Calculated properties

| Compound | Symmetry | Theory | Mn²⁺ photoluminescence (PL) energy [eV] |
|---|---|---|---|
| MgZr(SO4)3 | No. 148 | a hybrid's calculation of manganese's light (HSE06 ΔSCF on r²SCAN+U's structure, scaled to measurement) | 2.119 |